When Si (Fd-3m) is measured, the volume is 20.02 Å³/atom (diffraction).
Task: estimate the SevenNet-0 (machine-learned potential) result for silicon.
Answer: volume 20 Å^3/atom

Q: What does DFT (LDA) give for BiVC2 (P63mc) (-1.2% biaxial strain in the (0001) plane)?
A: The volume is 16 Å^3/atom.

Measurements on unstrained Sb2Te3 (R-3m) find a volume of 31.24 Å³/atom (diffraction).
Q: What does PET-OMAD-S+D3(BJ) (machine-learned potential) give for antimony telluride (R-3m) (-1.5% uniaxial strain along [11-20])?
A: The volume is 29 Å^3/atom.

Experiment gives CaSnO3 (Pm-3m) a volume of 10.97 Å³/atom (diffraction).
Task: estimate the PET-OMAD-S (machine-learned potential) result for cubic calcium stannate.
Answer: volume 13 Å^3/atom

Q: What does DFT-PBE give for In4B2P5As (Pm)?
A: The volume is 21 Å^3/atom.

Task: estimate the PET-OMAD-S (machine-learned potential) result for niobium phosphide (I41md) (-1.6% uniaxial strain along [110]).
Answer: volume 15 Å^3/atom

Q: What does DFT-PBE give for LuYAl2O6 (R32)?
A: The volume is 10 Å^3/atom.

Q: What does PET-OMat-S (machine-learned potential) give for Ta10Ge3Si3 (Fmm2)?
A: The volume is 16 Å^3/atom.

Q: What does DFT-PBEsol give for Sn5Ge5Si6 (Cm) (+2.25% biaxial strain in the (001) plane)?
A: The volume is 26 Å^3/atom.

As measured, Co (Fm-3m) has a volume of 11.13 Å³/atom (diffraction).
Q: What does PET-OMat-S (machine-learned potential) give for fcc cobalt?
A: The volume is 11 Å^3/atom.

Q: What does DFT-r2SCAN give for BaSrZrTiO6 (Pmm2) (+1.5% biaxial strain in the (001) plane)?
A: The volume is 14 Å^3/atom.

Q: What does PBE+D3(BJ) give for BiSbS3 (C2/m)?
A: The volume is 24 Å^3/atom.

In experiments on ZrN (Fm-3m), the volume is 11.99 Å³/atom (diffraction).
Q: What does optB88-vdW give for rock-salt ZrN (Fm-3m)?
A: The volume is 12 Å^3/atom.

As measured, HgIn (R-3m) has a volume of 24.12 Å³/atom (diffraction).
Q: What does PET-OMAD-S (machine-learned potential) give for HgIn (R-3m)?
A: The volume is 25 Å^3/atom.

In experiments on unstrained ScN (Fm-3m), the volume is 11.39 Å³/atom (diffraction).
Q: What does optB88-vdW give for scandium nitride (P63/mmc) (-0.75% biaxial strain in the (0001) plane)?
A: The volume is 13 Å^3/atom.

In the lab, unstrained CsCl (Fm-3m) shows a volume of 43.24 Å³/atom (diffraction).
Q: What does DFT-PBEsol give for rock-salt cesium chloride (-0.5% uniaxial strain along [111])?
A: The volume is 41 Å^3/atom.

Task: estimate the WC result for FePtPdNi (Pmmm).
Answer: volume 13 Å^3/atom

Task: estimate the rev-vdW-DF2 result for IrNiGeSi (Pm).
Answer: volume 14 Å^3/atom

Q: What does DFT-PBEsol give for Sn2Si3C5 (R3m) (+3% biaxial strain in the (10-10) plane)?
A: The volume is 13 Å^3/atom.

In the lab, MgO (Fm-3m) shows a volume of 9.35 Å³/atom (300 K, diffraction).
Q: What does rev-vdW-DF2 give for magnesium oxide (P4/mmm)?
A: The volume is 16 Å^3/atom.

Task: estimate the DFT-PBE result for Fe5NiO8 (R-3m) (remark: not the ground state).
Answer: volume 11 Å^3/atom

Q: What does PET-OMat-S (machine-learned potential) give for CoNi2GeAl2 (P4mm) (+1.2% uniaxial strain along [110])?
A: The volume is 12 Å^3/atom.

Experiment gives CdS (F-43m) a volume of 24.81 Å³/atom (diffraction).
Task: estimate the DFT-PBEsol result for zinc-blende cadmium sulfide.
Answer: volume 25 Å^3/atom

Measurements on La2WO6 (Pmn21) find a volume of 15.04 Å³/atom (298 K, diffraction).
Q: What does DFT-PBEsol give for La2WO6 (I-42m)?
A: The volume is 16 Å^3/atom.

As measured, unstrained ZrSi2 (Cmcm) has a volume of 16.79 Å³/atom (diffraction).
Q: What does PET-OMAD-S (machine-learned potential) give for zirconium disilicide (Fddd) (+3% biaxial strain in the (001) plane)?
A: The volume is 17 Å^3/atom.

Task: estimate the MACE-MPA-0 (machine-learned potential) result for CuPt (P-6m2).
Answer: volume 14 Å^3/atom

Task: estimate the SevenNet-l3i5 (machine-learned potential) result for KAlZr2O6 (Amm2).
Answer: volume 19 Å^3/atom

Q: What does DFT-PBE give for Li3SeS2 (P4/mmm)?
A: The volume is 16 Å^3/atom.

Task: estimate the PET-MAD-S 1.6 (machine-learned potential) result for Pb2SiN2Cl2 (C2/m) (at 2 GPa).
Answer: volume 20 Å^3/atom

Q: What does PET-OMat-S (machine-learned potential) give for ErHfC4 (Pmmm) (+1% biaxial strain in the (010) plane)?
A: The volume is 10 Å^3/atom.

Task: estimate the rev-vdW-DF2 result for Sn7GeO8 (Cm).
Answer: volume 18 Å^3/atom

Task: estimate the CHGNet 0.3.0 (machine-learned potential) result for LiHfZr2 (Pmm2) (at 1.5 GPa).
Answer: volume 21 Å^3/atom